In experiments on Bi2Te3 (R-3m) at ambient pressure, the volume is 33.95 Å³/atom (diffraction).
Task: estimate the DFT-LDA result for rhombohedral Bi2Te3 (R-3m) (at 4.5 GPa).
Answer: volume per atom 30.3 Å³/atom

Task: estimate the GGA-PBEsol result for tetragonal Al4PAs2Sb (#121) (under uniaxial strain of +3% in the [100] direction, other dimensions fixed).
Answer: frequency of the lowest Γ-point optical mode (negative values denote imaginary frequencies) 87.67 1/cm

Q: What does HISS+SOC give for cubic TiTaMo2 (#216)?
A: The volume per atom is 16.0 Å³/atom.

Task: estimate the HISS result for tetragonal Li2TlGaTe4 (#82).
Answer: calculated Eg^dir 1.999 eV

Q: What does GGA-PBEsol give for monoclinic Ca2RhNiZn (#8)?
A: The volume per atom is 19.0 Å³/atom.

Task: estimate the DD-PBE0 result for Y3Sc2GaN6 (C2/m).
Answer: calculated Eg^dir 1.212 eV

Task: estimate the GGA-PBEsol result for Ta2SiP (P4mm) (on the lattice of W2SiP).
Answer: ρab (phonon-limited, 300 K) 14.78 μΩ cm, phonon-limited electrical resistivity ρc at room temperature 43.29 μΩ cm, electron-phonon coupling constant λ 0.411 and electron mean free path λ (300 K) 6.619 nm

Q: What does optB88-vdW give for Ca2Ni3As (R-3m)?
A: The near-Fermi-level density of states (DOS, window half-width ≈ 0.2 eV) is 0.556 states/eV per atom.

Q: What does GGA-PBEsol give for trigonal Sc2InGaO6 (#164) (pressure: 1.5 GPa)?
A: The volume per atom is 12.0 Å³/atom.

Q: What does HISS give for tetragonal BaScPt2Zn (#119)?
A: The near-Fermi-level density of states (DOS, window half-width ≈ 0.2 eV) is 0.463 states/eV per atom.

Q: What does DD-r2SCANH give for GaAlN2 (R3m) (at 2 GPa)?
A: The calculated Eg^dir is 4.708 eV.

Q: What does PET-OMAD-S+D3(BJ) (machine-learned potential) give for tetragonal AgCuBi2Se4 (#82) (pressure: 4 GPa) (remark: without LO-TO splitting)?
A: The highest-frequency Γ mode without LO–TO splitting is 253 1/cm.

In the lab, unstrained LiTaO3 (R3c) shows a smallest direct gap of 4.9 eV (298 K).
Q: What does HSE06 hybrid DFT give for ferroelectric LiTaO3 (#161) (under biaxial strain of +4.5% in the (0001) plane)?
A: The calculated Eg^dir is 5.140 eV.

In the lab, As2Se3 (P21/c) shows a volume of 25.62 Å³/atom (diffraction).
Task: estimate the r2SCAN+rVV10 result for trigonal As2Se3 (#164).
Answer: volume per atom 23.4 Å³/atom

Task: estimate the r2SCAN meta-GGA result for tetragonal Pt3Cd (#123) (with the lattice vectors of Pt3Au).
Answer: ρab (phonon-limited, 300 K) 10.45 μΩ cm, phonon-limited electrical resistivity ρc at room temperature 28.66 μΩ cm, electron-phonon coupling constant λ 0.488 and electron mean free path λ (300 K) 8.010 nm

In the lab, ZrO2 (P21/c) shows a volume of 11.88 Å³/atom (diffraction).
Q: What does SevenNet-l3i5 (machine-learned potential) give for anatase-type ZrO2 (#141)?
A: The volume per atom is 14.9 Å³/atom.

When LiGaSi (F-43m) is measured, the volume is 18.83 Å³/atom (diffraction).
Q: What does r2SCAN meta-GGA give for hexagonal LiGaSi (#194)?
A: The volume per atom is 18.8 Å³/atom.

Q: What does GGA-PBEsol give for SrNi2In3 (P6/mmm)?
A: The bulk modulus is 77 GPa.

Q: What does PET-MAD-S 1.6 (machine-learned potential) give for rhombohedral Cd3HgZn3S7 (#160)?
A: The volume per atom is 22.9 Å³/atom.

Task: estimate the r2SCAN+SOC result for SnGe3Si6 (R3m) (+1.2% biaxial strain in the (0001) plane).
Answer: strain energy Es 3.760 meV atom⁻¹ and average in-plane stress (tensile positive) 2.212 GPa

Q: What does HSE12s give for rhombohedral Zr2SnN (#160)?
A: The calculated VBM–CBM gap is 0.00 eV.

Task: estimate the r2SCAN meta-GGA result for cubic LiZrIrGe (#216).
Answer: crystallographic density Dx 9.879 g/cm3, mean distance to the closest neighbouring atom 2.706 angstrom, lattice parameter a 6.249 angstrom and mean bond length between the Ge site and its 8 nearest neighbours 2.706 angstrom

Q: What does r2SCAN meta-GGA give for tetragonal MgAg2Sn (#123)?
A: The room-temperature resistivity is 7.4 μΩ cm.

Q: What does MN12-SX give for tetragonal VPO5 (#129)?
A: The calculated VBM–CBM gap is 3.34 eV.